* ordered Sn$_{0.0625}$Ge$_{0.0625}$Si$_{0.875}$ (P$\bar{4}$m2, #115): SevenNet-l3i5 (machine-learned potential) elastic stiffness coefficient c$_{44}$ 50.12 GPa
* CoHfSi$_{2}$ (Pmma, #51): DFT (PBE) DOS within ~0.2 eV of E$_{F}$ 0.748 states/eV per atom
* sinoite (disilicon dinitride oxide), -1.2% biaxial strain in the (010) plane: PET-OMAD-S (machine-learned potential) volume 11.8 Å3/atom; vs observed: unstrained Si2N2O (Cmc21): volume 11.82 Å³/atom (diffraction)
* PbCaNb2O6 (P4/mmm): DFT (PBEsol) volumetric mass density 6.821 g cm⁻³, mean nearest-neighbor separation 2.167 Å, lattice parameter a 5.671 Å, c lattice constant 4.004 Å, mean distance d$_{avg}$ of the 6 nearest atoms from the Nb site 2.004 Å
* zincblende gallium antimonide (F$\bar{4}$3m, #216), -1% biaxial strain in the (001) plane: DFT (LDA) (remark: without LO-TO splitting) highest phonon wavenumber at q = 0 (without LO–TO splitting) 234 cm^-1; vs observed: unstrained GaSb (zinc blende, F-43m): highest zone-centre phonon 225.6 cm⁻¹ (Raman scattering)
* Ti$_{4}$LaCa$_{2}$LiO$_{12}$ (I4/mmm, #139), at 4 GPa: DFT (LDA) computed band gap 1.92 eV
* SiIn (I-4m2): PET-OMAD-S (machine-learned potential) enthalpy of formation 0.36 eV per atom
* Al$_{2}$YbYO$_{6}$ (P$\bar{3}$m1, #164), +1.2% shear strain between [1-100] and [0001]: DFT (PBEsol) (remark: 4f levels left out) m$_{h}$* (harmonic average over directions) 1.127 m0, strain energy 0.691 meV/atom, shear stress σ$_{s}$ 1.614 GPa
* wurtzite AlN (P63mc): GW (G0W0@LDA) computed band gap 5.85 eV; vs observed: band gap 5.9 eV (wurtzite, 300 K)
* SnCSi$_{2}$O$_{8}$ (Cmmm, #65): DFT (r2SCAN) volume 8.8 Å3/atom
* NiPdRu$_{2}$Si$_{4}$ (Pm, #6): SevenNet-0 (machine-learned potential) bulk modulus 180 GPa
* ordered Ga$_{0.5}$Al$_{0.5}$N (P3m1, #156), +3.6% biaxial strain in the (0001) plane, other dimensions held: HSE06@PBE computed band gap 3.15 eV
* tetragonal potassium niobate, -2.25% uniaxial strain along [110]: DFT (PBEsol) (remark: without LO-TO splitting) highest phonon wavenumber at q = 0 (without LO–TO splitting) 609 cm^-1; vs observed: unstrained KNbO3 (orthorhombic perovskite, Amm2): highest zone-centre phonon 600 cm⁻¹ (ceramic, 300 K, Raman)
* lutetium tantalate (Pnc2, #30): SevenNet-l3i5 (machine-learned potential) (remark: without LO-TO splitting) highest phonon wavenumber at q = 0 (without LO–TO splitting) 801 cm^-1
* Mo$_{2}$SSe$_{2}$Te (P3m1, #156), P3m1 order with 27% unlike pairs: MACE-MPA-0+D3(BJ) (machine-learned potential) enthalpy of formation -0.63 eV per atom
* Pb2TiSnO6 (P4/mmm): DFT (PBEsol) enthalpy of formation -1.88 eV per atom
* thortveitite (scandium disilicate) (C2/m, #12): rigid-ion Morse (force field) bulk modulus 174 GPa
* ordered Sn$_{0.4375}$Si$_{0.5625}$ (R3m, #160): DFT (LDA) enthalpy of formation 0.15 eV per atom
* Mg$_{2}$Ag$_{2}$CS (P4mm, #99), on the lattice of Na2Mg2CS: HSE06@PBE computed band gap 1.17 eV
* rocksalt titanium nitride: DFT (PBE) DOS within ~0.2 eV of E$_{F}$ 0.423 states/eV per atom, Fermi velocity averaged over the Fermi surface 7.045 10⁵ m/s, Hill-averaged shear modulus G$_{H}$ 186.2 GPa, modulus of elasticity (Hill average) 457.1 GPa, elastic stiffness coefficient c$_{11}$ 582.0 GPa, elastic stiffness coefficient c$_{12}$ 128.8 GPa; vs observed: shear modulus 173 GPa (Brillouin scattering), Young's modulus 450 GPa (298 K), C11 631 GPa (cubic), C12 165 GPa (cubic)
* CuLaAsCl (R3m, #160), on the lattice of LaCuPCl: DFT (PBE) computed band gap 1.79 eV
* AlBP$_{2}$ (P$\bar{3}$m1, #164): r2SCAN+rVV10 enthalpy of formation 0.11 eV per atom
* C$_{3}$Si$_{5}$ (Cmm2, #35): PET-OMat-S (machine-learned potential) volume 12.6 Å3/atom
* CrAl5 (P6322): MACE-MPA-0 (machine-learned potential) bulk modulus 86 GPa